Calculations on monoclinic HfO2 ((001) in-plane biaxial strain of +2.4%) with DFT (PBEsol) yield a lattice constant a of 5.200 Å, a lattice constant b of 5.280 Å, a lattice constant c of 5.154 Å, a density of 10.05 g/cm³, a mean distance to the nearest neighbour of 2.097 Å and a shortest distance from O to its first shell of neighbours of 2.068 Å. Measurements on HfO2 (P21/c) find a = 5.116, b = 5.172, c = 5.295 Å (on the paper's own axes). Measurements on unstrained HfO2 (monoclinic, baddeleyite type, P21/c) find a density of 10.108 g/cm³ (298 K, X-ray density). Calculations on InBPAs (space group Pmm2, orthorhombic) with PBEsol+D3(BJ) (remark: doubtful: it includes the strain energy of another functional's geometry) yield a formation energy of 0.1 eV per atom. Calculations on SrTiO3 (space group Amm2, orthorhombic) ((010) in-plane biaxial strain of +2%) with GW (G₀W₀@PBEsol) yield a calculated band gap of 3.8 eV. When unstrained SrTiO3 (cubic perovskite, Pm-3m) is measured, the band gap is 3.2 eV. With RPBE, we obtain for ordered Mg0.5Zn0.5O (space group R-3m, rhombohedral) a volume of 10 Å³ per atom. Calculations on Ge2As2Te5 (space group P-3m1) with rVV10 yield a lattice constant a of 4.224 Å, a lattice constant c of 16.92 Å, a density of 5.924 g/cm³, a mean distance to the nearest neighbour of 2.960 Å, a shortest distance from As to its first shell of neighbours of 2.892 Å and a longest distance from As to its first shell of neighbours of 3.091 Å. Measurements on it find a = 4.084, c = 17.01 Å (trigonal) and a density of 6.3 g/cm³ (trigonal, X-ray density). Calculations on Ba2ZrTaO6 (space group P4/mmm, tetragonal) with DFT (PBEsol) yield a density of states within about 0.2 eV of the Fermi level of 0.188 states/eV per atom, a shear modulus (Hill average) of 100.0 GPa, a Young's modulus (Hill average) of 252.6 GPa, an elastic constant C11 of 360.4 GPa, an elastic constant C12 of 90.21 GPa and an elastic constant C13 of 86.25 GPa. Calculations on rock-salt AlN (+2% uniaxial deformation along [111]) with revTPSS yield a lowest optical phonon at the zone centre (negative if imaginary) of 430.4 cm⁻¹. Calculations on NaZn2Ge2 (space group I4/mmm) with r2SCAN meta-GGA yield a density of states within about 0.2 eV of the Fermi level of 0.186 states/eV per atom. Calculations on GaIn5N6 (space group P3m1, trigonal) (-2.4% uniaxial deformation along [0001]) with DFT (PBEsol) yield a lattice constant a of 3.504 Å, a lattice constant c of 16.55 Å, a density of 6.868 g/cm³, a mean distance to the nearest neighbour of 2.094 Å, a shortest distance from N to its first shell of neighbours of 1.919 Å and a longest distance from N to its first shell of neighbours of 2.165 Å. Calculations on rock-salt NbC (space group Fm-3m, cubic) with WC yield an elastic constant C44 of 172.0 GPa, a Poisson's ratio (Hill average) of 0.229, a longitudinal speed of sound in a polycrystal of 8.796 km/s, a transverse speed of sound in a polycrystal of 5.218 km/s and an elastic Debye temperature of 770.0 K. Experimentally, it has a C44 of 150 GPa (rock salt, single crystal), a Poisson's ratio of 0.227 and a Debye temperature of 761 K (calorimetric, per gram-atom basis, average or preferred value, low-temperature heat capacity). Calculations on CaMgNb2P4 (space group P4/mmm, tetragonal) (using the CaMgTi2P4 cell parameters) with WC (remark: doubtful) yield a density of states within about 0.2 eV of the Fermi level of 0.356 states/eV per atom. With HSE06@PBE, we obtain for beta-Si3N4 (+1.2% uniaxial deformation along [1-100]) a calculated band gap of 5.8 eV. As measured, unstrained Si3N4 (amorphous) has a band gap of 5.0 eV (stoichiometric).